Computed values

Cu2Ru3O8 (copper ruthenium oxide) (C2/m)
functional: PBEsol+U
total (electronic + ionic) dielectric constant: 16.1

In6IrO12 (R-3)
functional: r²SCAN and HSE06
total (electronic + ionic) dielectric constant: 23.8

Ga2SbP (I-42d)
functional: r²SCAN
total (electronic + ionic) dielectric constant: 14.0

Sr3MgCoO6 (strontium magnesium cobalt oxide) (C2/c)
functional: r²SCAN+U and HSE06
total (electronic + ionic) dielectric constant: 12.1

NaGeNbO5 (P21/c)
functional: r²SCAN
total (electronic + ionic) dielectric constant: 15.1

SrHgO2 (strontium mercury oxide) (R-3m)
functional: r²SCAN
total (electronic + ionic) dielectric constant: 6.9

ScSbO3 (R3m)
functional: r²SCAN
total (electronic + ionic) dielectric constant: 11.6

Ba6Mg7H26 (barium magnesium hydride) (Immm)
functional: r²SCAN
total (electronic + ionic) dielectric constant: 13.8

Sr4GeTe5 (I4)
functional: r²SCAN and r²SCAN+rVV10
total (electronic + ionic) dielectric constant: 31.5

M-type LuTaO4 (C2/c)
functional: r²SCAN
total (electronic + ionic) dielectric constant: 19.2
experimental value: LuTaO4 (M'-type fergusonite, P2/a, P2/c): static permittivity 16.2 (ceramic, 300 K, infrared reflectivity fit)

Eu2MgIrO6 (P21/c)
functional: PBEsol+U
total (electronic + ionic) dielectric constant: 19.8

Fe3OF5 (C2/m)
functional: r²SCAN+U and HSE06
total (electronic + ionic) dielectric constant: 8.2

Ag3PO4 (C2/c)
functional: r²SCAN
total (electronic + ionic) dielectric constant: 9.3

Na2W2O7 (sodium tungsten oxide) (Cmc21)
functional: r²SCAN
total (electronic + ionic) dielectric constant: 93.7
experimental value: Na2W2O7 (Cmce): static permittivity 8.1 (ceramic, microwave frequency)

PbNiF6 (lead nickel fluoride) (R-3)
functional: r²SCAN+U and HSE06
total (electronic + ionic) dielectric constant: 5.9

Co(HSeO3)2·2H2O (P21/c)
functional: r²SCAN+U+rVV10 and HSE06
total (electronic + ionic) dielectric constant: 5.7